First-principles data

Fe$_{4}$Mn$_{4}$Pd in I4/mmm by r²SCAN -> formation energy per atom 0.07 eV atom⁻¹
CBr2O4 in Pna21 by HSE06 (remark: doubtful: it includes the strain energy of another functional's geometry) -> formation energy per atom -0.24 eV atom⁻¹
ClIPb in Pnma by SevenNet-0 (machine-learned potential) (remark: doubtful: it includes the strain energy of another functional's geometry) -> formation energy per atom -0.98 eV atom⁻¹
C$_{8}$H$_{18}$N$_{2}$Te$_{4}$ in C2/m by r2SCAN+D3(BJ) -> formation energy per atom 0.00 eV atom⁻¹
In$_{3}$SrZn in I4mm by SevenNet-0 (machine-learned potential) -> formation energy per atom -0.31 eV atom⁻¹
CuFeO$_{3}$ in R-3 by r²SCAN (remark: doubtful: it includes the strain energy of another functional's geometry) -> formation energy per atom -1.05 eV atom⁻¹
SbGaS3 in R3m by rev-vdW-DF2 -> formation energy per atom -0.48 eV atom⁻¹
Al$_{5}$InPd$_{3}$Ru$_{3}$ in Cmm2 by MS-PBEl (remark: doubtful: it includes the strain energy of another functional's geometry) -> formation energy per atom -0.80 eV atom⁻¹
ordered Ga$_{0.4}$In$_{0.6}$N in C2/m by SevenNet-l3i5 (machine-learned potential) -> formation energy per atom 0.21 eV atom⁻¹
Pd$_{3}$Ti in Pmmn by MS0 (remark: doubtful: it includes the strain energy of another functional's geometry) -> formation energy per atom -0.70 eV atom⁻¹; vs measured: Pd3Ti (P63/mmc): formation enthalpy = -260 kJ/mol, or -0.6737 eV/atom (powder, direct synthesis calorimetry)
GaRhZr in P6$_{3}$/mmc by SevenNet-l3i5 (machine-learned potential) -> formation energy per atom -0.76 eV atom⁻¹
Pd$_{3}$SSe$_{4}$Sn in P3m1 by HSE06 (remark: doubtful: it includes the strain energy of another functional's geometry) -> formation energy per atom -0.26 eV atom⁻¹
CoAg2AuIn2 in P3m1 by PBEsol -> formation energy per atom 0.08 eV atom⁻¹
Ba$_{2}$CuF$_{2}$O$_{2}$ in I4/mmm by WC (remark: doubtful: it includes the strain energy of another functional's geometry) -> formation energy per atom -2.78 eV atom⁻¹
CsCN in R3m by HSE06 -> formation energy per atom -0.30 eV atom⁻¹; vs measured: CsCN (Pm-3m): formation enthalpy = -121 kJ/mol (298.15 K)
IrMgRuTa in F-43m by RPA@r2SCAN -> formation energy per atom -0.58 eV atom⁻¹
GeNiSc in Pnma by PBE -> formation energy per atom -0.81 eV atom⁻¹
AgHf in P4/nmm by r²SCAN -> formation energy per atom -0.12 eV atom⁻¹
ordered In$_{0.5}$Ga$_{0.5}$P$_{0.75}$Sb$_{0.25}$ in Cm by r²SCAN -> formation energy per atom -0.27 eV atom⁻¹
NbPt2S4Te2 in C2/m by r2SCAN+rVV10 (remark: doubtful: it includes the strain energy of another functional's geometry) -> formation energy per atom -0.48 eV atom⁻¹
BrHPbSe in P6$_{3}$mc by SevenNet-l3i5 (machine-learned potential) -> formation energy per atom -0.47 eV atom⁻¹
Ba2SrRhSe6 in Fm-3m by TM (remark: doubtful: it includes the strain energy of another functional's geometry) -> formation energy per atom -1.09 eV atom⁻¹
GaGeIn$_{2}$La$_{6}$ in F222 by SevenNet-0 (machine-learned potential) -> formation energy per atom -0.54 eV atom⁻¹
Al$_{4}$Ca$_{5}$Sn in P4/mmm by HSE06 -> formation energy per atom -0.26 eV atom⁻¹